DFT results

Task: estimate the GGA-PBEsol result for Pb2ZrTiO6 (Fm-3m).
Answer: calculated smallest direct gap 2.433 eV

In experiments on IrO2 (tetragonal, P42/mnm), the density is 11.66 g/cm³.
Q: What does DFT-LDA give for pyrite-type IrO₂?
A: The density is 13.24 g/cm³, the mean distance to the nearest neighbour is 1.975 Å, the lattice constant a is 4.827 Å and the mean distance from the Ir site to its 6 nearest neighbours is 1.975 Å.

Task: estimate the SevenNet-0 (machine-learned potential) result for SnMoS₄ (P3m1) (remark: doubtful: it includes the strain energy of another functional's geometry).
Answer: formation energy -0.48 eV/atom

When TaMoN (P4/nmm) is measured, a = 3.081, c = 7.8 Å (Z phase, filled θ-CuTi type).
Task: estimate the GGA-PBEsol result for TaMoN (P4/nmm).
Answer: density 13.24 g/cm³, mean distance to the nearest neighbour 2.170 Å, lattice constant a 3.068 Å, lattice constant c 7.754 Å and mean distance from the Mo site to its first shell of neighbours 2.159 Å

Experimentally, unstrained BaNiF4 (Cmc21) has a volume of 14.59 Å³/atom (296 K, diffraction).
Task: estimate the GGA-PBEsol result for BaNiF₄ (Cmc2₁) (+1.5% [100] uniaxial strain).
Answer: volume 14.3 Å³/atom

Q: What does MACE-MPA-0 (machine-learned potential) give for Li2Mg4CoAu (R-3m)?
A: The lowest optical phonon at the zone centre (negative if imaginary) is 72.66 cm⁻¹.

Task: estimate the GGA-PBE result for Ruddlesden-Popper Sr₂HfO₄ ([100] axis strained by +2%, remaining dimensions unchanged).
Answer: mean distance to the nearest neighbour 2.180 Å, shortest distance from O to its first shell of neighbours 2.057 Å and longest distance from O to its first shell of neighbours 2.100 Å

Q: What does optB88-vdW give for Sn₂CGe (R3m) (-1.5% equibiaxial strain in (101̄0))?
A: The density of states within about 0.2 eV of the Fermi level is 0.186 states/eV per atom and the mean Fermi velocity is 4.265 10⁵ m/s.

Q: What does GGA-PBEsol give for 21R-SiC (R3m) (+4.5% [0001] uniaxial strain)?
A: The mean transverse strain is -0.337 %.

Task: estimate the GFN1-xTB (tight binding) result for Mo4S7Se (P3m1) (remark: doubtful: it relaxed to a cell whose proportions differ from the given one's by over 8%).
Answer: electron effective mass 0.81 m_e

Q: What does GGA-PBE give for SrCaTi₂O₆ (P4/mmm)?
A: The volume is 12.0 Å³/atom.

Q: What does GGA-PBE give for ordered InP₀.₈As₀.₂ (R3m)?
A: The elastic constant C44 is 26.18 GPa.

Task: estimate the r2SCAN meta-GGA result for cubic quadruple perovskite Mn₇CdO₁₂.
Answer: largest spin moment on one atom 3.890 μB

Task: estimate the GGA-PBE result for Lu2Ge2O5 (P-3m1) (at 8 GPa).
Answer: volume 13.2 Å³/atom

Q: What does GGA-PBE give for ZrN (Fm3̄m) (in the unit cell of InN)?
A: The mean distance to the nearest neighbour is 2.350 Å and the mean distance from the Zr site to its 6 nearest neighbours is 2.350 Å.

Q: What does PBEsol+U give for ferruccite (NaBF₄) (remark: doubtful)?
A: The hole mass (harmonic mean over directions) is 5.958 m_e.